Calculations on zircon LuVO$_4$ ((001) plane strained biaxially by +0.8%) with SevenNet-0+D3(BJ) (machine-learned potential) yield a min. optical phonon freq. at Γ (imag. as negative) of 88.15 cm^-1.

Calculations on tetragonal GaTaO$_4$ [I4$_1$md, tetragonal] with PBEsol yield an average electron effective mass of 0.83 m_0.

Calculations on tetragonal NbAuIn$_2$ [P4/mmm, tetragonal] with PBEsol yield a ΔH$_f$ of -0.11 eV atom⁻¹.

Calculations on Be3N2 [P63/mmc] with r2SCAN yield a computed electronic band gap of 4.01 eV. When Be3N2 (Ia-3) is measured, the band gap is 3.8 eV (film, ellipsometry).

Calculations on hexagonal NaYO$_2$ [P6$_3$/mmc, hexagonal] (uniaxially strained by -2% along [11$\bar{2}$0]) with r2SCAN yield an average volume per atom of 13.8 Å³/atom. As measured, unstrained NaYO2 (C2/c) has a volume of 13.62 Å³/atom (diffraction).

Calculations on tetragonal NaMg$_2$AlS$_4$ [I$\bar{4}$2m, tetragonal] with PET-MAD-S 1.6 (machine-learned potential) yield a bulk modulus B$_0$ of 52 GPa.

With r2SCAN, we obtain for tetragonal GaBP$_2$ [P$\bar{4}$m2, tetragonal] (uniaxially strained by -1% along [001]) a lattice parameter a of 3.497 Å, a c-axis length of 5.092 Å, a density of 3.799 g/cm3, an average distance from each atom to its closest neighbor of 2.110 Å, a d$_{min}$(Ga–first shell) of 2.286 Å and a first-shell Ga bond distance (max.) of 2.286 Å.

Calculations on triclinic Sr$_6$Al$_4$AsP$_7$ [P1, triclinic] with LDA (remark: doubtful: it includes the strain energy of another functional's geometry) yield a ΔH$_f$ of -1.04 eV atom⁻¹.

With PET-OMat-S (machine-learned potential), we obtain for tetragonal GeNb$_2$GaSb$_2$ [P$\bar{4}$m2, tetragonal] a VRH shear modulus G of 68.40 GPa, a Young's modulus (Voigt–Reuss–Hill average) of 170.8 GPa, an elastic stiffness coefficient c$_{11}$ of 159.7 GPa, an elastic stiffness coefficient c$_{12}$ of 96.48 GPa, an elastic stiffness coefficient c$_{13}$ of 72.67 GPa and an elastic stiffness coefficient c$_{33}$ of 219.2 GPa.

With SG4, we obtain for monoclinic TiRhZn [C2/c, monoclinic] a computed electronic band gap of 0.00 eV.

Calculations on Ta2V [P4/nmm] with HSE06 yield an electronic density of states near the Fermi level (within about 0.2 eV) of 1.030 states/eV per atom.

With PBEsol, we obtain for orthorhombic Ag$_2$CdPbS$_2$Se$_2$ [Fmm2, orthorhombic] (+3.6% shear, axes [100] and [010]) an electronic density of states near the Fermi level (within about 0.2 eV) of 0.224 states/eV per atom, an elastic strain energy of 0.707 meV atom⁻¹ and a τ of 0.241 GPa.

Calculations on Cd2Mg2SSe3 [P3m1] with LDA yield a min. optical phonon freq. at Γ (imag. as negative) of 31.19 cm^-1.

Calculations on La2PdIrAl4 [Amm2] with r2SCAN+SOC yield an electronic density of states near the Fermi level (within about 0.2 eV) of 0.668 states/eV per atom.

Calculations on rhombohedral Pt$_2$NiAl$_3$ [R3m, rhombohedral] with HSE06 yield an average volume per atom of 16.4 Å³/atom.

With PBEsol, we obtain for Sr3VPO8 [R3m] a bulk modulus B$_0$ of 92 GPa.

Calculations on trigonal HgBeZnTe$_3$ [P3m1, trigonal] with PET-MAD-S 1.6 (machine-learned potential) yield an average volume per atom of 28.8 Å³/atom.

With Stillinger-Weber (force field), we obtain for CdZn7Se2Te6 [Pmm2] (-1.6% biaxial strain in the (010) plane) an elastic strain energy of 4.371 meV atom⁻¹ and a mean in-plane stress (negative in compression) of -1.634 GPa.

Calculations on Cs2Na3LiBiAs [Pm] with PBEsol yield a VRH shear modulus G of 6.64 GPa, a Young's modulus (Voigt–Reuss–Hill average) of 17.10 GPa, an isotropic Poisson ratio (VRH) of 0.289, an aggregate compressional wave velocity V$_P$ of 2.444 km/s, a speed of sound (shear waves, polycrystal) of 1.332 km/s and a Debye characteristic temperature from elastic data of 135.6 K.

Calculations on hexagonal BaSr$_2$BPO$_3$ [P6$_3$mc, hexagonal] with HISS (remark: doubtful: it includes the strain energy of another functional's geometry) yield an energy of mixing ΔE$_{mix}$ (reference states: Sr$_3$BPO$_3$ and Ba$_3$BPO$_3$, both in space group P63/mmc) of -3.856 meV atom⁻¹.

With PBEsol, we obtain for monoclinic Be$_2$Ge$_2$P$_3$Sb [C2, monoclinic] a computed electronic band gap of 0.28 eV.

With TM, we obtain for tetragonal Pb$_2$Si$_3$C$_4$Ge [I$\bar{4}$m2, tetragonal] a ΔH$_f$ of 0.67 eV atom⁻¹.

With r2SCAN, we obtain for monoclinic Si$_2$O$_3$ [P2$_1$/c, monoclinic] a ΔH$_f$ of -2.17 eV atom⁻¹.

Calculations on orthorhombic Pt$_5$Ag [Cmmm, orthorhombic] with r2SCAN yield a ΔH$_f$ of 0.01 eV atom⁻¹.

Calculations on orthorhombic K$_2$NaLiSSe [Pmm2, orthorhombic] with PBEsol yield a highest Γ-point phonon frequency of the simulation cell of 321.6 cm^-1 and an energy of mixing ΔE$_{mix}$ (reference states: K$_2$Li$_2$SSe and K$_2$Na$_2$SSe, both in space group P4mm) of 27.17 meV atom⁻¹.

With PET-OMat-S (machine-learned potential), we obtain for tetragonal In$_5$N$_4$Sb [I$\bar{4}$, tetragonal] a min. optical phonon freq. at Γ (imag. as negative) of 68.96 cm^-1.

Calculations on tetragonal Zr$_6$Ti$_4$CuAg [I4/mmm, tetragonal] with r2SCAN yield a ΔH$_f$ of 0.01 eV atom⁻¹.

Calculations on kesterite Cu$_2$ZnGeSe$_4$ with HSE06 yield a computed electronic band gap of 1.05 eV. As measured, it has a band gap of 1.38 eV (powder, diffuse reflectance).

Calculations on tetragonal Al$_2$CS [P$\bar{4}$m2, tetragonal] with PBEsol yield a min. optical phonon freq. at Γ (imag. as negative) of 219.8 cm^-1, an ε$_∞$ (isotropic average) of 7.013 and a direction-averaged n(0) of 2.648.

Calculations on orthorhombic GeSi$_3$ [Cmcm, orthorhombic] with Tersoff (force field) yield an average volume per atom of 20.6 Å³/atom.

With mTASK, we obtain for the rubidium actinium bismuth sulfide Rb2AcBiS4 [P2/m] a computed electronic band gap of 3.03 eV.

Calculations on ilmenite CdSnO3 [R-3] (+2.4% biaxial strain in the (10-10) plane, other dimensions held) with HSE06 yield a computed electronic band gap of 2.51 eV. When unstrained CdSnO3 (ilmenite, R-3) is measured, the band gap is 3.07 eV.